Computed values

| formula | space group | experimental value | theory | ΔHf [eV/atom] |
|---|---|---|---|---|
| Ta7V2O9 | P2/m | - | PBE | -1.97 |
| ordered GeTe0.5S0.5 | Pmc2_1 | - | PBE | -0.13 |
| Cs4CdP2 | R-3m | - | r2SCAN+rVV10 | -0.47 |
| Cr3TiO6 | P1 | - | r2SCAN+U | -2.55 |
| CuZn2GaSe4 | P222_1 | - | r2SCAN+rVV10 | -0.69 |
| HgSnF6 | R-3 | - | optB86b-vdW | -2.15 |
| FeCl2F | Cc | - | r2SCAN+U+rVV10 | -1.45 |
| BaMo2O4 | P-1 | - | r2SCAN+U | -2.29 |
| Cr(SeO4)F | P4/n | - | r2SCAN+U | -1.56 |
| Ti6Pd5As6 | Amm2 | - | r²SCAN | -0.80 |
| Be2MnF6 | C2/c | - | r2SCAN+U+rVV10 | -3.26 |
| BaTa2O6 | Fm-3m | - | r²SCAN | -3.21 |
| MgTi4N2 | R-3m | - | r²SCAN | -1.18 |
| KPdCrF6 | R3 | - | r2SCAN+U | -2.52 |
| RhPtAl2 | P4/mmm | - | r²SCAN | -1.07 |
| U2Pd2Sn | P4/mbm | - | r²SCAN | -0.51 |
| TmFe2Si2 | I4/mmm | - | PBE | -0.68 |
| LaNi8 | C2/m | - | r²SCAN | -0.05 |
| RbSnCl3 | P2_13 | - | r²SCAN | -1.59 |
| MnCrO2(OH)2 | Pc | - | r2SCAN+U | -1.79 |
| brownmillerite Ca2MnAlO5 | - | - | r²SCAN | -2.98 |
| Gd4C2H2Se | R-3m | - | r²SCAN | -0.89 |
| PdBr2 | P21/c | PdBr2 (monoclinic, P21/c): formation enthalpy -107 kJ/mol | r2SCAN+rVV10 | -0.39 |
| TaWC2 | R3m | - | r²SCAN | -0.34 |
| Li2NiP | P6_3/mmc | - | r²SCAN | -0.65 |
| mcconnellite (CuCrO2) | - | formation enthalpy -670.8 kJ/mol (delafossite 3R, powder, 298 K, third-law analysis of literature emf data with measured heat capacity) | r2SCAN+rVV10 | -1.79 |
| Li2WCl6 | P-1 | - | r2SCAN+U | -1.38 |
| K2MnI4 | P21/m | - | r2SCAN+U+rVV10 | -1.31 |
| Na2AgFeCl6 | P2_1/c | - | r2SCAN+U+rVV10 | -1.38 |
| K3CoF6 | C2/m | - | r2SCAN+U | -2.72 |
| rhombohedral CsPbF3 | - | - | r²SCAN | -2.71 |
| PbCuO2 | Imma | - | r2SCAN+rVV10 | -1.01 |